DFT results

| Formula | Space group | System | Method | Remark | Result | measured |
|---|---|---|---|---|---|---|
| Au₂CuAlTe₄ | Aem2 | at a pressure of 1 GPa | LDA | - | DOS within ~0.4 eV of EF 0.518 states/eV per atom | - |
| RhNi₂Cu₂Al₅ | P4mm | - | PET-OMat-S (machine-learned potential) | without LO-TO splitting | top zone-centre optical mode 372 cm⁻¹ | - |
| VAu | P4/mmm | uniaxially strained by +3% along [001], zero transverse strain | rSCAN | - | DOS within ~0.2 eV of EF 1.202 states/eV per atom; average vF 3.531 10⁵ m/s | - |
| Ru₂Nb₂C₃ | C2/m | - | MACE-MPA-0 (machine-learned potential) | without LO-TO splitting | top zone-centre optical mode 566 cm⁻¹ | - |
| Ta₂WN₃ | P3 | - | LDA | - | DOS within ~0.4 eV of EF 0.441 states/eV per atom | - |
| W6PtRh | P4/mmm | at 4.5 GPa | vdW-DF3-opt1 | - | DOS within ~0.2 eV of EF 0.894 states/eV per atom | - |
| ZrTaGa4 | P6/mmm | on the lattice of ZrScGa4 | r2SCAN-L | - | DOS within ~0.2 eV of EF 0.760 states/eV per atom | - |
| NbAg3 | Pm-3m | - | rev-vdW-DF2 | - | computed band gap Eg 0.0 eV | - |
| nickel monoaluminide (NiAl) | R-3m | - | PBEsol | - | C13 93.90 GPa; C33 355.0 GPa; C44 69.78 GPa; Poisson's ratio from the Hill-averaged bulk and shear moduli 0.312; aggregate compressional wave velocity VP 6.530 km/s; transverse sound velocity vt of the polycrystalline aggregate 3.415 km/s | NiAl (Pm-3m): Poisson's ratio = 0.31 (single crystal, aggregate average of measured single-crystal constants) |
| Ru₃CuPtNi₇ | Pmmm | - | PBEsol | without LO-TO splitting | top zone-centre optical mode 263 cm⁻¹ | - |
| Sr₂HfNbS₆ | P4/mmm | - | optB88-vdW | - | computed band gap Eg 0.0 eV | - |
| ZrRuAs | P31m | at the lattice parameters of ZrRuP | r2SCAN | - | DOS within ~0.2 eV of EF 0.594 states/eV per atom | - |
| LaRuSi₂ | Cmcm | - | r2SCAN | - | mean atomic volume 19 Å^3/atom | - |
| CuZnS₂O₈ | C2/m | - | HSE06 | - | largest local magnetic moment (spin contribution) 0.820 μ_B | - |
| Au2Cu | Cmcm | -1% biaxial strain in the (001) plane | r2SCAN | - | unit-cell edge length a 3.614 Å; lattice constant b 12.24 Å; lattice parameter c 4.225 Å; density ρ 16.26 g/cm^3; average distance from each atom to its closest neighbor 2.652 Å; minimum first-shell coordination distance d_min of Au 2.645 Å | - |
| Mn₂HgGa | P4/mmm | at the lattice parameters of Mn₂ZnGa | PBEsol | - | magnetization M 1.2 μ_B/atom | - |
| Ba₄Co₄SiGe₃ | I4mm | biaxially strained by -1% in the (001) plane | r2SCAN | - | DOS within ~0.4 eV of EF 0.672 states/eV per atom; strain energy 1.611 meV/atom; average in-plane stress (σxx + σyy)/2 (tensile > 0) -0.954 GPa | - |
| Ga₂Al₄N₃As₃ | P3m1 | - | PET-OMat-S (machine-learned potential) | without LO-TO splitting | top zone-centre optical mode 688 cm⁻¹ | - |
| chalcopyrite CdSnP2 | I-42d | - | HSE06 | - | electron band mass 0.09 m_0 | electron mass = 0.035 m_e (density-of-states) |
| tantalum diphosphide (TaP₂) | P6/mmm | - | r2SCAN | - | mean atomic volume 15 Å^3/atom | - |
| CoPt₆In | P4/mmm | - | MACE-MPA-0 (machine-learned potential) | not the ground state | mean atomic volume 16 Å^3/atom | - |
| SrSiNbVO₈ | P3 | - | r2SCAN | - | computed lowest direct bandgap 3.454 eV | - |
| 2H-niobium diselenide | P6₃/mmc | +4.5% axial strain in the [1-100] direction | MS-B86bl | - | DOS within ~0.2 eV of EF 0.935 states/eV per atom | - |
| Ga₅NP₂As₂ | R3m | - | PET-OMAD-S (machine-learned potential) | - | minimum optical phonon frequency ω_min at the Γ point (imaginary modes negative) 43.75 cm⁻¹ | - |
| RhSn₄ | P3₁21 | under biaxial strain of +2% in the (11-20) plane, other dimensions fixed | r2SCAN | - | computed band gap Eg 0.0 eV | - |
| Zn₃CdGa₂N₂O₄ | P1 | - | r2SCAN | - | computed lowest direct bandgap 1.182 eV | - |
| HfZrIn₆ | P4/nmm | - | vdW-DF-cx | - | computed band gap Eg 0.0 eV | - |
| BaSrAu₃Al₄As | Pmm2 | - | LDA | - | mean atomic volume 21 Å^3/atom | - |
| MgAl2O4 spinel | Fd-3m | +1.5% uniaxial strain along [111] | r2SCAN+D3(BJ) | doubtful: the k-mesh, or the interpolation on it, may be too coarse | strong-absorption edge at α = 10 × 10⁴ cm⁻¹ 6.719 eV | - |
| Mn₂CoPt₂Cu₃ | Amm2 | - | PBEsol | - | heat of formation -0.1 eV atom⁻¹ | - |
| ZrTiS₄ | P2/m | biaxially strained by -3% in the (100) plane | HSE06+D3 | - | mean atomic volume 20 Å^3/atom | - |
| C₄H₁₁NO₂ | P2₁/c | at a pressure of 1.5 GPa | DD-r2SCANH | - | computed band gap Eg 9.2 eV | - |